DFT results

Cs2PdH4 in P42/mnm, +1.2% uniaxial strain along [001]
functional: optPBE-vdW
volume: 24.8 Å³ per atom

Hf6 Ir2 Mn3 Ni1 in Immm
functional: r2SCAN
volume: 16.2 Å³ per atom

ordered Ga<sub>0.75</sub>Al<sub>0.25</sub>P<sub>0.75</sub>Sb<sub>0.25</sub> in R3m
functional: GFN1-xTB (tight binding)
volume: 23.4 Å³ per atom

titanium diselenide in P2<sub>1</sub>/c
functional: r2SCAN
volume: 21.0 Å³ per atom
experimental value: TiSe2 (P-3m1): volume 21.80 Å³/atom (diffraction)